Computed values

Crystal	Space group	System	experiment	Theory	Remark	Result
BaAg2SnS4	I222	-	volume 24.78 Å³/atom (diffraction)	r2SCAN meta-GGA	-	V/N 25 Å^3/atom
orthorhombic ZrPt	No. 63	-	ZrPt (Pm-3m): volume 18.13 Å³/atom (diffraction)	MACE-MPA-0 (a learned potential that was trained on PBE), at its own relaxed structure and not DFT's	-	V/N 19 Å^3/atom
Magnéli phase V5O9	P-1	-	volume 10.09 Å³/atom (diffraction)	HSE06 hybrid DFT	-	V/N 10 Å^3/atom
chalcopyrite CdSnAs2	-	at the r2SCAN+rVV10 geometry	band gap 0.26 eV (chalcopyrite, 298 K)	HSE06 hybrid DFT	-	computed band gap 0.3 eV
CdCl2	R-3m	-	-	GGA-PBEsol	without LO-TO splitting	maximum zone-center phonon frequency (no LO-TO splitting) 217 cm⁻¹
zinc-blende BeTe	-	-	refractive index 2.65 (at 589 nm)	B3LYP	of the electrons alone, at long wavelengths	refractive index 2.56; birefringence 0.000
rock-salt LiCl	No. 225	-	band gap 9.5 eV (rock-salt, approximate)	MS2	-	computed min. direct gap 7.37 eV
tetragonal Tl6SI4	No. 128	-	band gap 2.04 eV	HSE06 hybrid DFT	-	computed band gap 2.3 eV